Calculated properties

When HgIn4P4S [R3m, #160] is calculated with r2SCAN, harmonic, the lowest optical phonon at Γ (negative if imaginary) by r2SCAN is 23 cm⁻¹, the highest phonon at Γ without the LO shift by r2SCAN is 337 cm⁻¹, the lowest phonon among the waves that double the cell (negative if imaginary) by r2SCAN is 17 cm⁻¹, the most imaginary phonon (negative, or 0 if there is none) by r2SCAN is 0 cm⁻¹, the top of the phonon spectrum by r2SCAN is 338 cm⁻¹ and the mean phonon frequency by r2SCAN is 193 cm⁻¹.
We ran r2SCAN+rVV10, harmonic on Ca2ZnSe3 [Cc, #9] and found that its lowest optical phonon at Γ (negative if imaginary) by r2SCAN is 53 cm⁻¹, its highest phonon at Γ without the LO shift by r2SCAN is 250 cm⁻¹, its lowest phonon among the waves that double the cell (negative if imaginary) by r2SCAN is 40 cm⁻¹, its most imaginary phonon (negative, or 0 if there is none) by r2SCAN is 0 cm⁻¹, its top of the phonon spectrum by r2SCAN is 283 cm⁻¹ and its mean phonon frequency by r2SCAN is 147 cm⁻¹.
We ran harmonic phonons (r2SCAN, with PBEsol+U's Born charges) on orthorhombic CrVO4 [Cmcm] (element: Cr) and found that its lowest optical phonon at Γ (negative if imaginary) by r2SCAN is 169 cm⁻¹, its highest phonon at Γ without the LO shift by r2SCAN is 938 cm⁻¹, its lowest phonon among the waves that double the cell (negative if imaginary) by r2SCAN is 96 cm⁻¹, its most imaginary phonon (negative, or 0 if there is none) by r2SCAN is 0 cm⁻¹, its top of the phonon spectrum by r2SCAN is 994 cm⁻¹ and its mean phonon frequency by r2SCAN is 430 cm⁻¹. As measured, it has a highest zone-centre phonon of 930 cm⁻¹ (powder, Raman spectroscopy).
We ran r2SCAN, harmonic on PmN [Fm-3m] and found that its lowest optical phonon at Γ (negative if imaginary) by r2SCAN is -93 cm⁻¹, its highest phonon at Γ without the LO shift by r2SCAN is -93 cm⁻¹, its lowest phonon among the waves that double the cell (negative if imaginary) by r2SCAN is 95 cm⁻¹, its most imaginary phonon (negative, or 0 if there is none) by r2SCAN is -93 cm⁻¹ and its top of the phonon spectrum by r2SCAN is 551 cm⁻¹.
We ran r2SCAN, harmonic on CdSnSbP [Cc] and found that its lowest optical phonon at Γ (negative if imaginary) by r2SCAN is 44 cm⁻¹, its highest phonon at Γ without the LO shift by r2SCAN is 316 cm⁻¹, its lowest phonon among the waves that double the cell (negative if imaginary) by r2SCAN is 37 cm⁻¹, its top of the phonon spectrum by r2SCAN is 319 cm⁻¹, its mean phonon frequency by r2SCAN is 153 cm⁻¹ and its ratio of the lowest phonon gap's upper edge to its lower (1 if there is no gap) by r2SCAN is 1.44.
We ran r2SCAN, harmonic on Na2InAlS4 [I-4] and found that its lowest optical phonon at Γ (negative if imaginary) by r2SCAN is 93 cm⁻¹, its highest phonon at Γ without the LO shift by r2SCAN is 444 cm⁻¹, its lowest phonon among the waves that double the cell (negative if imaginary) by r2SCAN is 28 cm⁻¹, its most imaginary phonon (negative, or 0 if there is none) by r2SCAN is 0 cm⁻¹, its top of the phonon spectrum by r2SCAN is 485 cm⁻¹ and its mean phonon frequency by r2SCAN is 211 cm⁻¹.
We ran r2SCAN, harmonic on BiSc3(BO3)4 [R32, #155] and found that its lowest optical phonon at Γ (negative if imaginary) by r2SCAN is -63 cm⁻¹, its highest phonon at Γ without the LO shift by r2SCAN is 1271 cm⁻¹, its lowest phonon among the waves that double the cell (negative if imaginary) by r2SCAN is 48 cm⁻¹, its most imaginary phonon (negative, or 0 if there is none) by r2SCAN is -63 cm⁻¹ and its top of the phonon spectrum by r2SCAN is 1402 cm⁻¹.
We ran r2SCAN, harmonic on Y4ZnS2 [Cmcm, #63] and found that its lowest optical phonon at Γ (negative if imaginary) by r2SCAN is 32 cm⁻¹, its highest phonon at Γ without the LO shift by r2SCAN is 301 cm⁻¹, its lowest phonon among the waves that double the cell (negative if imaginary) by r2SCAN is 23 cm⁻¹, its most imaginary phonon (negative, or 0 if there is none) by r2SCAN is 0 cm⁻¹, its top of the phonon spectrum by r2SCAN is 303 cm⁻¹ and its mean phonon frequency by r2SCAN is 168 cm⁻¹.
When Na8Si7O18 [R-3m, #166] is calculated with r2SCAN, harmonic, the lowest optical phonon at Γ (negative if imaginary) by r2SCAN is 70 cm⁻¹, the highest phonon at Γ without the LO shift by r2SCAN is 1122 cm⁻¹, the lowest phonon among the waves that double the cell (negative if imaginary) by r2SCAN is -68 cm⁻¹, the most imaginary phonon (negative, or 0 if there is none) by r2SCAN is -68 cm⁻¹ and the top of the phonon spectrum by r2SCAN is 1181 cm⁻¹.
We ran r2SCAN, harmonic on orthorhombic LaYO3 [Pnma, #62] and found that its lowest optical phonon at Γ (negative if imaginary) by r2SCAN is 64 cm⁻¹, its highest phonon at Γ without the LO shift by r2SCAN is 608 cm⁻¹, its lowest phonon among the waves that double the cell (negative if imaginary) by r2SCAN is -15 cm⁻¹, its most imaginary phonon (negative, or 0 if there is none) by r2SCAN is -15 cm⁻¹ and its top of the phonon spectrum by r2SCAN is 612 cm⁻¹.
We ran r2SCAN, harmonic on BaPd2P2 [I4/mmm] (element: Pd) and found that its lowest optical phonon at Γ (negative if imaginary) by r2SCAN is 40 cm⁻¹, its highest phonon at Γ without the LO shift by r2SCAN is 302 cm⁻¹, its lowest phonon among the waves that double the cell (negative if imaginary) by r2SCAN is 28 cm⁻¹, its most imaginary phonon (negative, or 0 if there is none) by r2SCAN is 0 cm⁻¹, its top of the phonon spectrum by r2SCAN is 302 cm⁻¹ and its mean phonon frequency by r2SCAN is 139 cm⁻¹.
When TlMn2S4 [P2/m, #10] is calculated with r2SCAN, harmonic, the lowest optical phonon at Γ (negative if imaginary) by r2SCAN is 33 cm⁻¹, the highest phonon at Γ without the LO shift by r2SCAN is 343 cm⁻¹, the lowest phonon among the waves that double the cell (negative if imaginary) by r2SCAN is 15 cm⁻¹, the most imaginary phonon (negative, or 0 if there is none) by r2SCAN is 0 cm⁻¹, the top of the phonon spectrum by r2SCAN is 350 cm⁻¹ and the mean phonon frequency by r2SCAN is 179 cm⁻¹.